Computed values

Q: What does optB88-vdW give for CsSbSe2 in P21/c?
A: The cell volume per atom is 36 Å³/atom.
Measurements on it find a volume of 35.65 Å³/atom (diffraction).

Q: What does PBE give for Cs2ZnGe3Te8 in P212121?
A: The cell volume per atom is 40 Å³/atom.
In experiments on it, the volume is 35.86 Å³/atom (293 K, diffraction).

Task: estimate the LAK result for karrooite (MgO5Ti2).
Answer: cell volume per atom 12 Å³/atom
Experimentally, it has a volume of 11.37 Å³/atom (diffraction).

Task: estimate the MS2 result for high-temperature Ge3Ru2.
Answer: cell volume per atom 15 Å³/atom
As measured, it has a volume of 14.76 Å³/atom (diffraction).

Q: What does RPBE give for Y3Fe5O12 in Ia-3d?
A: The cell volume per atom is 12 Å³/atom.
As measured, it has a volume of 11.84 Å³/atom (diffraction).

Task: estimate the revPBE result for GdPt in Pnma.
Answer: cell volume per atom 23 Å³/atom
Measurements on GdPt (Pnma) find a volume of 22.25 Å³/atom (diffraction).

Q: What does revPBE+D3 give for LBO (B3LiO5)?
A: The cell volume per atom is 9 Å³/atom.
As measured, B3LiO5 (Pna21) has a volume of 8.98 Å³/atom (123 K, diffraction).

Task: estimate the revPBE result for ordoñezite (O6Sb2Zn).
Answer: cell volume per atom 12 Å³/atom
Experimentally, it has a volume of 11.19 Å³/atom (diffraction).

Task: estimate the BEEF-vdW result for kesterite-type Cu2GeSe4Zn.
Answer: cell volume per atom 23 Å³/atom
Experiment gives Cu2GeSe4Zn (I-42m) a volume of 21.73 Å³/atom (diffraction).

Task: estimate the AM05 result for MgSe4SnSr in Fdd2.
Answer: cell volume per atom 29 Å³/atom
When it is measured, the volume is 28.47 Å³/atom (293 K, diffraction).

Q: What does rVV10 give for defect chalcopyrite HgIn2Te4 in I-4?
A: The cell volume per atom is 37 Å³/atom.
In the lab, HgIn2Te4 (I-4) shows a volume of 33.81 Å³/atom (diffraction).

Task: estimate the PBE+D3 result for B2 AgLa.
Answer: cell volume per atom 27 Å³/atom
Measurements on it find a volume of 26.58 Å³/atom (diffraction).